Simulation summary

Crystal; Space group; Case; expt.; Functional; Remark; Result
Y2ScN3; Immm; -; -; HISS; -; "calculated smallest direct gap 2.123 eV; reciprocal of the direction-averaged inverse hole effective mass 0.372 mₑ"
Pb4CdS5; I4/m; -; -; HSE06; -; calculated smallest direct gap 1.506 eV
Hf2SSe3; P2/m; sheet, thickness 1 layer; bulk Hf2SSe3 (alloy, P-3m1): band gap = 1.35 eV (300 K, optical absorption edge); HISS+SOC; -; calculated smallest direct gap 1.606 eV
CaHSBr; P6_3mc; (11-20) slab, 4.3 Å thin film; -; LDA; -; calculated smallest direct gap 4.036 eV
AgInTe2; P3m1; (11-20) surface, 4.6 Å film; bulk AgInTe2 (I-42d): smallest direct gap = 1.12 eV (300 K, absorption); LDA; -; calculated smallest direct gap 1.603 eV
CsSnF2Br; Cm; -; -; HSE12s; -; "calculated smallest direct gap 3.781 eV; reciprocal of the direction-averaged inverse hole effective mass 0.732 mₑ"
Ag2Ba2S2Se; C2/m; (001) slab, 5.9 Å thin film; -; r²SCAN; -; calculated smallest direct gap 2.034 eV
Cd3Mg2S5; I-4m2; (100) slab, 8.2 Å thin film; -; WC; -; calculated smallest direct gap 2.314 eV
Cu2TeSe3; Cc; (010) slab, 5.7 Å thin film; -; HSE12; -; calculated smallest direct gap 1.234 eV
KTiPSe5; C2/m; -; -; PBEsol; -; calculated smallest direct gap 0.898 eV
RbBeI3; C2/m; -; -; MS1; -; calculated smallest direct gap 4.845 eV
BaBiS2F; P4/nmm; (100) surface, 10.5 Å film; -; HSE06; -; calculated smallest direct gap 0.665 eV
InSbGeTe4; R3m; sheet, thickness 1 layer; -; HSE03; -; calculated smallest direct gap 1.030 eV
Zn4CdSe2Te3; R3m; (11-20) slab, 4.2 Å thin film; -; LDA; -; calculated smallest direct gap 2.364 eV
Sn5S6Se4; C2/m; -; SnS1.2Se0.8 (alloy, P-3m1): optical gap = 1.71 eV (300 K, piezoreflectance); HSE06+D3; -; calculated smallest direct gap 1.848 eV
HfCuNS; R-3m; (11-20) slab, 7.2 Å thin film; -; HSE12; -; calculated smallest direct gap 2.315 eV
FeRuP4; P2/m; -; -; PBEsol; -; calculated smallest direct gap 0.525 eV
Ba2MgS2I2; I4/mmm; (100) surface, 12.4 Å film; -; HSE06; -; calculated smallest direct gap 3.358 eV
ZnCaOS; P6_3mc; -; optical gap = 4.5 eV (the peak of the host exciton's band, not its onset, at 10 K, by luminescence excitation spectroscopy, on a powder); HSE06; -; calculated smallest direct gap 3.960 eV
CdNa2SiSe4; I-42m; -; -; HSE06; -; "calculated smallest direct gap 3.042 eV; reciprocal of the direction-averaged inverse hole effective mass 0.913 mₑ"
HfBa2S2Se2; I4/mmm; -; -; PBEsol; -; calculated smallest direct gap 0.510 eV
As2Se3; P-3m1; sheet, number of layers: 3; bulk As2Se3 (phase not stated): smallest direct gap = 2.0 eV (single crystal, 300 K, optical absorption); GLLB-SC; -; calculated smallest direct gap 1.198 eV
Cs2GeBr6; Fm-3m; (111) slab, 12.3 Å thin film; -; GW (G0W0@r2SCAN); -; calculated smallest direct gap 4.183 eV
TlSe-type GaInSe2; I4/mcm; (100) slab, 4.0 Å thin film; -; v2-sregTM; -; calculated smallest direct gap 0.212 eV
BeSrSbH; P3m1; -; -; r²SCAN; -; calculated smallest direct gap 2.418 eV
CuSrAs; P6_3/mmc; (11-20) slab, 4.2 Å thin film; -; HSE06; -; calculated smallest direct gap 1.604 eV
SnCdO3; R3c; (11-20) slab, 5.5 Å thin film; bulk SnCdO3 (Pnma): band gap = 3.0 eV (powder); PBEsol+D3; -; calculated smallest direct gap 0.884 eV
YK2O6I; Fm-3m; (110) slab, 11.6 Å thin film; -; HSE06; -; calculated smallest direct gap 3.475 eV
Cs2Pb2STe2; C2/m; (010) surface, 7.9 Å film; -; HSE06; -; calculated smallest direct gap 2.213 eV
SnSi4C2Ge3; Imm2; (100) slab, 7.0 Å thin film; -; HSE06; -; calculated smallest direct gap 0.937 eV
GaRhO4; I4_1md; -; -; HISS; doubtful; calculated smallest direct gap 0.752 eV
Ca2SiO4; C2/c; -; -; HSE06; -; calculated smallest direct gap 6.209 eV